Crystal, Symmetry, measured, Theory, Remark, Result
face-centered cubic Ni, -, "C12 = 147.3 GPa (fcc), C44 = 124 GPa (cubic, single crystal, 298 K, adiabatic), ordered moment = 0.6 μB (fcc, for Ni, 0 K, neutron diffraction), Poisson's ratio = 0.31 (polycrystal, 295 K), longitudinal speed of sound = 5480 m/s (polycrystal, unmagnetized), transverse speed of sound = 2.96 km/s (293 K, isotropic solid)", PBE, -, elastic constant C12 155.1 GPa; elastic constant C44 129.0 GPa; largest spin moment on one atom 0.642 μB; Poisson's ratio (Hill average) 0.292; longitudinal speed of sound in a polycrystal 5.999 km/s; transverse speed of sound in a polycrystal 3.249 km/s
bcc Fe, -, "C12 = 140 GPa (α, 298 K), C44 = 116 GPa (α (ferrite), single crystal), ordered moment = 2.2 μB (bcc, for Fe, 0 K, neutron diffraction)", optB86b-vdW, -, elastic constant C12 156.5 GPa; elastic constant C44 113.7 GPa; largest spin moment on one atom 2.102 μB
Co, Fm-3m, "C12 = 160 GPa (298 K), Poisson's ratio = 0.337 (β (fcc), 298 K); Co (P63/mmc): longitudinal speed of sound = 5.88 km/s (293 K)", PBEsol, doubtful, elastic constant C12 193.9 GPa; Poisson's ratio (Hill average) 0.291; longitudinal speed of sound in a polycrystal 6.482 km/s